Calculated properties

* CdI2-type SiS2: vdW-DF-cx average volume per atom 18.0 Å^3/atom [experimental value: SiS2 (I-42d): volume 21.34 Å³/atom (diffraction)]
* orthorhombic Zr4NiCu (Cmmm): PBEsol average volume per atom 18.3 Å^3/atom
* LaCeIr2Ga6 (Amm2): r²SCAN average volume per atom 19.4 Å^3/atom
* tetragonal SnGe2SiO8 (P-4): HSE06 average volume per atom 17.4 Å^3/atom
* orthorhombic HfZrCN (Pmm2): r²SCAN average volume per atom 12.3 Å^3/atom
* cubic TaW2Mo (F-43m): LAK average volume per atom 16.7 Å^3/atom
* monoclinic Pd4Ge (P2/m): HSE06 average volume per atom 15.8 Å^3/atom
* orthorhombic Ba2Au4ZnGaIn2 (C222): PBEsol average volume per atom 23.9 Å^3/atom
* SiC (Cmmm), +1.6% biaxial strain in the (001) plane: GFN1-xTB (tight binding) average volume per atom 15.7 Å^3/atom [experimental value: unstrained SiC (R3m): volume 10.35 Å³/atom (diffraction)]
* Ge3C (P63mc): rev-vdW-DF2 average volume per atom 18.0 Å^3/atom
* trigonal In2GaAs2Sb (P3m1), uniaxial strain ε = -0.8% along [0001]: PET-MAD-S 1.6 (machine-learned potential) average volume per atom 28.5 Å^3/atom
* YbNi2Si2 (I4/mmm), +1.5% biaxial strain in the (100) plane: HSE12s average volume per atom 15.4 Å^3/atom
* Cd2CuZnO4 (P-42m): PBEsol average volume per atom 13.2 Å^3/atom
* SbNbO4 (Cmc21): SevenNet-0 (machine-learned potential) average volume per atom 14.7 Å^3/atom [experimental value: SbNbO4 (Pna21): volume 13.47 Å³/atom (diffraction)]
* tetragonal Cr3WSb8 (P422): optPBE-vdW average volume per atom 21.4 Å^3/atom
* TeSe2 (C2/m): r2SCAN+rVV10 average volume per atom 27.7 Å^3/atom
* cubic Ba2SnPbO6 (Fm-3m): rev-vdW-DF2 average volume per atom 15.2 Å^3/atom
* PtAl (Pmmn): PET-OMat-S (machine-learned potential) average volume per atom 15.2 Å^3/atom
* rhombohedral CaGa2As2O7 (R32): LDA average volume per atom 14.6 Å^3/atom
* hexagonal YAu2Ga3 (P6/mmm): r²SCAN average volume per atom 18.7 Å^3/atom
* Ag4NiZn3 (P4/mmm): PBEsol average volume per atom 14.7 Å^3/atom
* AgAlS2 (P3m1), -0.8% biaxial strain in the (11-20) plane: HSE06 average volume per atom 18.2 Å^3/atom [experimental value: unstrained AgAlS2 (P3m1): volume 18.14 Å³/atom (diffraction)]
* monoclinic Mg2ZnS3 (Cc): r²SCAN average volume per atom 21.6 Å^3/atom
* orthorhombic LiSi2P3 (Imm2): SevenNet-l3i5 (machine-learned potential) average volume per atom 19.1 Å^3/atom
* rhombohedral MgCd4SSe4 (R3m): LDA average volume per atom 26.6 Å^3/atom
* rhombohedral BaSrNBr (R3m): r²SCAN average volume per atom 26.5 Å^3/atom
* HgBi2 (P-3m1): mBEEF average volume per atom 32.4 Å^3/atom
* rhombohedral In4GaPSb4 (R3m): rMS-RPBEl average volume per atom 32.5 Å^3/atom
* orthorhombic Mg3ZnO4 (Pmmm): r²SCAN average volume per atom 9.4 Å^3/atom
* monoclinic Be2Hg4TeSe5 (Cm): PBEsol average volume per atom 24.9 Å^3/atom
* CaScS2 (R-3m): PET-OMat-S (machine-learned potential) average volume per atom 20.1 Å^3/atom
* tetragonal BaNiZnAl2 (I4mm): HSE06 average volume per atom 21.6 Å^3/atom